cubic SrVO<sub>3</sub> in No. 221, P = 12 GPa; r²SCAN (remark: doubtful); shear modulus (VRH average): 139.7 GPa; Hill Young's modulus E<sub>H</sub>: 347.5 GPa; stiffness matrix element C11: 411.7 GPa; stiffness matrix element C12: 133.5 GPa; stiffness matrix element C44: 140.0 GPa; largest atomic spin magnetic moment: 0.932 Bohr magnetons [measured: SrVO3 (Pm-3m) at ambient pressure: shear modulus = 90 GPa, Young's modulus = 224 GPa]
AgBiS<sub>2</sub> in No. 166; WC; frequency of the lowest Γ-point optical mode (negative values denote imaginary frequencies): 79.60 1/cm